Simulation summary

As measured, unstrained TiO2 (anatase, I41/amd) has a smallest direct gap of 3.98 eV (experiment quoted from earlier work). When anatase (TiO2) (ε_biax = -1% in the (001) plane) is calculated with r2SCAN, the computed smallest direct gap is 2.894 eV.
We ran CAM-B3LYP on CO2 (P42/mnm) (at 1 GPa) and found that its computed smallest direct gap is 12.03 eV.
We ran TASK on C7H9NO2S (P1) (under an applied pressure of 2 GPa) and found that its computed smallest direct gap is 4.678 eV.
When corundum-type Ta2Mg4O9 (ε_biax = -1.5% in the (0001) plane) is calculated with HSE06, the computed smallest direct gap is 6.130 eV, the energy relative to the unstrained cell is 5.936 meV/atom and the mean in-plane stress, positive in tension is -5.841 GPa.
We ran PBEsol on TlSc2RbSe4 (P-6m2) and found that its computed smallest direct gap is 1.603 eV.
When Au2ZnGeS4 (Pmn21) is calculated with r2SCAN, the computed smallest direct gap is 1.323 eV.
We ran r2SCAN on PbBi2S4 (R-3m) (-3% biaxial strain in the (0001) plane, other dimensions held) and found that its computed smallest direct gap is 1.011 eV.
In the lab, CdSe (F-43m) shows a band gap of 1.7 eV (zincblende, 300 K). We ran evGW0@r2SCAN on zinc-blende CdSe (F-43m) and found that its computed smallest direct gap is 1.645 eV.
We ran LDA on C7H5As (Pc) and found that its computed smallest direct gap is 2.889 eV.
We ran AK13 on PbBeNa2P2 (P3m1) (ε_biax = -2% in the (0001) plane) and found that its computed smallest direct gap is 2.273 eV.
When AgYBaSe3 (Cmcm) ((001)-plane biaxial strain: +2%, cell clamped out of plane) is calculated with HSE06, the computed smallest direct gap is 2.441 eV.
Measurements on LiBr (Fm-3m) at ambient pressure find a band gap of 7.6 eV. We ran WC on wurtzite LiBr (P63mc) (under an applied pressure of 1.5 GPa) and found that its computed smallest direct gap is 4.968 eV.
We ran HSE06 on Ag3ScAs2O8 (C2/m) (ε_biax = +1.6% in the (100) plane) and found that its computed smallest direct gap is 2.893 eV, its energy relative to the unstrained cell is 2.268 meV/atom and its mean in-plane stress, positive in tension is 1.858 GPa.
We ran DD-RSH-CAM on HfZnO3 (R-3) and found that its computed smallest direct gap is 7.167 eV.
When InGa3AsBi3 (Amm2) (in the InGa3AsSb3 lattice) is calculated with MN15 (remark: doubtful: the k-mesh, or the interpolation on it, may be too coarse), the computed smallest direct gap is 0.945 eV.
When Sc2Si4O11 (P-1) is calculated with DSH, the computed smallest direct gap is 8.427 eV.
We ran PBEsol on HfAgCuRb2Te4 (C222) (under an applied pressure of 2 GPa) and found that its computed smallest direct gap is 1.468 eV.
We ran PBE0 on In2GaAlP4 (R3m) (+1.6% biaxial strain in the (0001) plane) and found that its computed smallest direct gap is 2.249 eV.
We ran HSE06 on ZnPbSn4Se6 (C2/m) and found that its computed smallest direct gap is 0.834 eV and its median energy of the optical transitions is 2.642 eV.
When YLi3As2 (P-3m1) (in the Li3AcAs2 lattice) is calculated with HSE12, the computed smallest direct gap is 2.130 eV and the hole mass (harmonic mean over directions) is 0.296 m_e.
Measurements on unstrained Cu2ZnGeSe4 (I-4) find a band gap of 1.38 eV (powder, diffuse reflectance). When stannite Cu2ZnGeSe4 (I-42m) (+2% biaxial strain in the (100) plane) is calculated with HSE06, the computed smallest direct gap is 0.781 eV, the energy relative to the unstrained cell is 4.200 meV/atom and the mean in-plane stress, positive in tension is 1.512 GPa.
As measured, unstrained VLi3O4 (Pmn21) has an optical gap of 3.87 eV (single crystal, UV-visible transmission edge). When VLi3O4 (I4/mmm) (in the Li3NbO4 lattice) is calculated with GW (G₀W₀@r2SCAN), the computed smallest direct gap is 1.419 eV.
We ran DD-RSH-CAM on C6HBr2N3O6 (C2) (under an applied pressure of 3 GPa) and found that its computed smallest direct gap is 4.465 eV.
When C6Br6 (P21/c) ((100)-plane biaxial strain: +1.5%, cell clamped out of plane) is calculated with LDA, the computed smallest direct gap is 2.493 eV.